Task: estimate the DFT-r2SCAN result for Fe3Ir4Be (space group P-3m1).
Answer: volume 12.8 Å³/atom

Q: What does DFT-PBE give for RbMnBr2Cl2 (space group R-3)?
A: The volume is 34.1 Å³/atom.

Task: estimate the DFT-r2SCAN result for BaSr2Fe2N4 (space group Immm).
Answer: volume 18.7 Å³/atom

Task: estimate the r2SCAN+rVV10 result for In2GeTe4 (space group R-3m).
Answer: volume 30.1 Å³/atom

Q: What does DFT-r2SCAN give for NaSr2Ni3 (space group P63/mmc)?
A: The volume is 28.1 Å³/atom.

Task: estimate the DFT (LDA) result for LaCuGa (space group Pnma).
Answer: volume 19.1 Å³/atom

Task: estimate the DFT-PBE result for In2ZrBr6 (space group P4/mnc).
Answer: volume 34.8 Å³/atom

Q: What does DFT-PBE give for ScNi (space group Pnma)?
A: The volume is 16.6 Å³/atom.
Experiment gives ScNi (Pm-3m) a volume of 15.94 Å³/atom (diffraction).

Q: What does DFT-r2SCAN give for UCo4B4 (space group P42/nmc)?
A: The volume is 9.8 Å³/atom.
When it is measured, the volume is 10.16 Å³/atom (diffraction).

Q: What does r2SCAN+rVV10 give for SbTeI (space group P3m1)?
A: The volume is 36.4 Å³/atom.
In experiments on SbTeI (C2/m), the volume is 34.63 Å³/atom (diffraction).

Q: What does DFT-r2SCAN give for EuAlSi (space group P-6m2)?
A: The volume is 22.8 Å³/atom.

Task: estimate the DFT-r2SCAN result for MnPtAs (space group Pmmn).
Answer: volume 16.7 Å³/atom

Q: What does DFT-r2SCAN give for Sr2Os3Si3 (space group P4/nmm)?
A: The volume is 20.8 Å³/atom.

Task: estimate the r2SCAN+rVV10 result for KNbSe2 (space group P-6m2).
Answer: volume 22.6 Å³/atom
Experiment gives KNbSe2 (P63/mmc) a volume of 22.34 Å³/atom (diffraction).

Task: estimate the DFT-r2SCAN result for Li7Cu2Cl11 (space group P-1).
Answer: volume 19.5 Å³/atom

Q: What does r2SCAN+D4 give for WO3 (space group I23)?
A: The volume is 13.1 Å³/atom.
When WO3 (P21/c) is measured, the volume is 13.22 Å³/atom (diffraction).

Q: What does DFT-r2SCAN give for Na2Li3Ta5S10 (space group R3m)?
A: The volume is 16.5 Å³/atom.

Task: estimate the DFT-PBE result for MoSi2-type Ti2Zn (space group I4/mmm).
Answer: volume 16.4 Å³/atom

Q: What does DFT-PBE give for Mn3TiO6 (space group R3)?
A: The volume is 10.5 Å³/atom.

Q: What does DFT-PBE give for Mo9P (space group Cmcm)?
A: The volume is 15.4 Å³/atom.

Task: estimate the DFT-r2SCAN result for CeYNp2O6 (space group Pm).
Answer: volume 15.0 Å³/atom

Task: estimate the DFT-PBE result for IrZnGa2 (space group P42/mnm).
Answer: volume 18.1 Å³/atom

Q: What does DFT-PBE give for MoAl3 (space group C2/m)?
A: The volume is 15.3 Å³/atom.
As measured, MoAl3 (Cm) has a volume of 15.11 Å³/atom (diffraction).

Q: What does DFT-PBE give for Tl2TeI6 (space group P21/c)?
A: The volume is 44.4 Å³/atom.
In experiments on it, the volume is 40.12 Å³/atom (diffraction).

Q: What does DFT-PBE give for tetragonal K2SnCl6?
A: The volume is 30.4 Å³/atom.
In the lab, K2SnCl6 (P4/mnc) shows a volume of 27.61 Å³/atom (diffraction).

Q: What does DFT-r2SCAN give for PaPtSi (space group P-6m2)?
A: The volume is 19.5 Å³/atom.

Q: What does DFT-PBE give for La3MnON4 (space group I4/mcm)?
A: The volume is 14.6 Å³/atom.

Q: What does r2SCAN+rVV10 give for Mn2PN3 (space group Cc)?
A: The volume is 10.7 Å³/atom.

Q: What does DFT-r2SCAN give for PbMgO3 (space group R3c)?
A: The volume is 12.1 Å³/atom.

Task: estimate the DFT-r2SCAN result for YIr2In (space group Fm-3m).
Answer: volume 18.2 Å³/atom

Task: estimate the r2SCAN+rVV10 result for KMn2Ta2N5 (space group Cmc21).
Answer: volume 14.6 Å³/atom

Q: What does r2SCAN+rVV10 give for LaSBr (space group P21/c)?
A: The volume is 29.4 Å³/atom.